C22H18Cl4O4 (C2/m): calculated and measured properties

### Volume
| source | value | notes |
|---|---|---|
| r2SCAN+rVV10 | 10.3 Å³/atom | calculated |
| experiment | 10.70 Å³/atom | 100 K, diffraction |